Simulation summary

* Ta2VCr (P4/mmm): HISS volume 15.2 Å³ per atom
* SrScSb (P4/nmm): DFT (PBEsol) volume 29.1 Å³ per atom
* Bi₂Sn₂Ca (R3̄m, rhombohedral): DFT (PBEsol) volume 31.5 Å³ per atom
* Tc₂Ca₂SrBa₃O₁₂ (P4̄, tetragonal): SevenNet-0 (machine-learned potential) volume 15.0 Å³ per atom
* AuCsSe₂S (C2/c, monoclinic): PET-OMat-S (machine-learned potential) volume 34.5 Å³ per atom
* Na₂KCsTe₂ (P3̄m1, trigonal): MACE-MPA-0 (machine-learned potential) volume 38.2 Å³ per atom
* Mg₄Eu₂SiGe₃ (Amm2, orthorhombic): DFT (PBEsol) volume 21.5 Å³ per atom
* In₂Rb₂As₂O (C2/m, monoclinic): MACE-MPA-0 (machine-learned potential) volume 28.1 Å³ per atom
* CoB (Pnma, orthorhombic): DFT (r2SCAN) volume 7.6 Å³ per atom [measured: volume = 7.86 Å³/atom (diffraction)]
* AuPd₂ (C2/c, monoclinic): PET-MAD-S 1.6 (machine-learned potential) volume 16.0 Å³ per atom
* Ag₃TeSe₄ (Pmn2₁, orthorhombic): DFT (r2SCAN) volume 28.0 Å³ per atom
* NiRuGeSi (P2₁, monoclinic): PET-OMat-S (machine-learned potential) volume 13.0 Å³ per atom
* GaScY (P4/nmm, tetragonal): DFT (PBEsol) volume 23.2 Å³ per atom
* Y₄Po₃Te (Pm3̄m, cubic): hybrid DFT (HSE06) volume 30.8 Å³ per atom
* Ta12FeOsRu2 (Cm): DFT (PBEsol) volume 16.3 Å³ per atom
* orthorhombic perovskite TiMgO₃ (Pnma, orthorhombic): rigid-ion Morse (force field) volume 10.1 Å³ per atom [measured: TiMgO3 (R-3): volume = 10.25 Å³/atom (diffraction)]
* Pt₅Rh (Cmmm, orthorhombic): PET-MAD-S 1.6 (machine-learned potential) volume 15.1 Å³ per atom
* Ru₅Ti₄Si (P4/mmm, tetragonal): DFT (PBEsol) volume 13.7 Å³ per atom
* MoSi₂ (Pnma, orthorhombic): r2SCAN+SOC volume 14.1 Å³ per atom [measured: MoSi2 (I4/mmm): volume = 13.42 Å³/atom (diffraction)]
* AlMoVNb (Ama2, orthorhombic): DFT (r2SCAN) volume 15.5 Å³ per atom
* Sn₂PbTe₃ (Immm, orthorhombic): PET-MAD-S 1.6 (machine-learned potential) volume 33.5 Å³ per atom
* Ga7N3Sb2As2 (P1): PET-OMAD-S (machine-learned potential) volume 18.1 Å³ per atom
* GeBiTe3 (P-31m): PBEsol+D3 volume 31.4 Å³ per atom
* Pt₅Cr (Cm, monoclinic): PET-OMat-S (machine-learned potential) volume 15.2 Å³ per atom
* Al₃Ti₉C₂N (P3̄m1, trigonal): DFT (PBEsol) volume 14.0 Å³ per atom
* Ag₂SeS₃Ta₂O₁₄ (Pm, monoclinic): HSE06+D3 volume 14.3 Å³ per atom
* Au₃Pt₂Fe (Cm, monoclinic): EAM (force field) volume 15.2 Å³ per atom
* MoHfSb₄ (Cm, monoclinic): DFT (PBEsol) volume 22.4 Å³ per atom
* PbFrSb (C2/m, monoclinic): DFT (PBEsol) volume 42.0 Å³ per atom
* MoIr2Al (P4/mmm): PET-OMAD-S (machine-learned potential) volume 14.0 Å³ per atom
* AlTa₂C (R3m, rhombohedral): DFT (PBEsol) volume 14.1 Å³ per atom
* cubic SnBaO₃: DFT (r2SCAN) volume 14.1 Å³ per atom [measured: volume = 13.87 Å³/atom (diffraction)]